Calculated properties

- C<sub>20</sub>H<sub>16</sub>Cl<sub>2</sub>O<sub>4</sub>S<sub>2</sub> (space group P-1): r2SCAN+rVV10 cell volume per atom 10.2 Å³ per atom [lab value: volume 10.71 Å³/atom (150 K, diffraction)]
- Ba<sub>2</sub>LaAg<sub>5</sub>S<sub>6</sub> (space group C2/m): r2SCAN shifted to the HSE06 gap refractive index along the b axis at 589 nm 2.66, refractive index n at 36° from [100] (λ = 589 nm) 2.68, RI at 589 nm (41° from the c axis) 2.73